Eu1 Ge1 K2 Se5 (P21/c)
functional: revPBE+D3
E_form: -1.07 eV atom⁻¹

Bi1 Te2 Tl1 (R-3m)
functional: r²SCAN+rVV10
E_form: -0.34 eV atom⁻¹

K1 P3 Si2 (C2/c)
functional: HSE
E_form: -0.41 eV atom⁻¹

Ce1 Si1 (Pnma)
functional: GGA-PBEsol
E_form: -0.64 eV atom⁻¹

B1 MgS
functional: rVV10
E_form: -1.53 eV atom⁻¹
lab value: formation enthalpy = -346 kJ/mol (298.15 K)

NiAs-type PtSn (P63/mmc)
functional: r²SCANh
E_form: -0.66 eV atom⁻¹
lab value: formation enthalpy = -117.2 kJ/mol (298 K, direct calorimetry)

Mg2 Pb1 (Fm-3m)
functional: HSE
E_form: -0.12 eV atom⁻¹
lab value: formation enthalpy = -12.6 kcal/mol

Cu1 Fe1 Se2 (P-42m)
functional: BLYP
E_form: -0.34 eV atom⁻¹

rock-salt PbTe (Fm-3m)
functional: r²SCAN
E_form: -0.51 eV atom⁻¹
lab value: formation enthalpy = -70.3 kJ/mol

Bi1 La1 Pd1 (F-43m)
functional: rev-vdW-DF2
E_form: -0.98 eV atom⁻¹

HfAu (P4/nmm)
functional: HSE
E_form: -0.55 eV atom⁻¹

BeSO4 (I-4)
functional: GGA-PBE
E_form: -1.81 eV atom⁻¹
lab value: formation enthalpy = -288.05 kcal/mol, or -2.0818 eV/atom (α, 298 K)

Ge1 O3 Sr1 (Pm-3m)
functional: r²SCAN+D4
E_form: -2.49 eV atom⁻¹

Au3 Hf1 (Pmmn)
functional: OFR2
E_form: -0.51 eV atom⁻¹

SmPd2Al3 (P6/mmm)
functional: GGA-PBE
E_form: -0.85 eV atom⁻¹

α-MgH2
functional: optB86b-vdW
E_form: -0.26 eV atom⁻¹
lab value: formation enthalpy = -75.3 kJ/mol (298.15 K)

Ni2ZrSn (Fm-3m)
functional: r²SCAN, corrected for spin-orbit coupling
E_form: -0.49 eV atom⁻¹

Ag8SiS6 (Pna21)
functional: r²SCAN0
E_form: -0.39 eV atom⁻¹

cubic CsPbCl3 (Pm-3m)
functional: r²SCAN-L
E_form: -1.72 eV atom⁻¹

cristobalite-type BPO4
functional: GGA-PBEsol
E_form: -2.39 eV atom⁻¹

half-Heusler TiNiSn (F-43m)
functional: HSE06+D3
E_form: -0.65 eV atom⁻¹

rock-salt RbI
functional: optB86b-vdW
E_form: -1.55 eV atom⁻¹
lab value: formation enthalpy = -330 kJ/mol (298 K, thermochemical table)

NaMgF3 (Pnma)
functional: GGA-PBEsol
E_form: -3.23 eV atom⁻¹
lab value: formation enthalpy = -1702 kJ/mol, or -3.527 eV/atom (powder, 298 K, precipitation calorimetry)

rhombohedral TiF3
functional: SCAN
E_form: -3.66 eV atom⁻¹
lab value: formation enthalpy = -1436.2 kJ/mol (298 K)

TlAsSe2 (P21/c)
functional: AM05
E_form: -0.22 eV atom⁻¹

Na2 S6 Sn2 Zn1 (Fdd2)
functional: r²SCAN
E_form: -0.86 eV atom⁻¹

A15 Nb3Ge
functional: BLYP
E_form: -0.16 eV atom⁻¹

YAl2 (Fd-3m)
functional: r²SCAN+D4
E_form: -0.58 eV atom⁻¹
lab value: formation enthalpy = -151 kJ/mol (298 K)

calcite-type FeBO3 (R-3c)
functional: PBE0
E_form: -2.13 eV atom⁻¹

Magnéli phase Ti4O7
functional: PET-OMat (a learned potential that was trained on PBE), at its own relaxed structure and not DFT's
E_form: -2.97 eV atom⁻¹
lab value: formation enthalpy = -3404.5 kJ/mol (single crystal, 298.15 K, 3rd law equilibria)

Re4Si7 (Cm)
functional: GGA-PBEsol
E_form: -0.49 eV atom⁻¹

EuPO4 (P21/c)
functional: revPBE+D3
E_form: -2.69 eV atom⁻¹
lab value: formation enthalpy = -1870 kJ/mol (powder, 298 K, oxide melt solution calorimetry)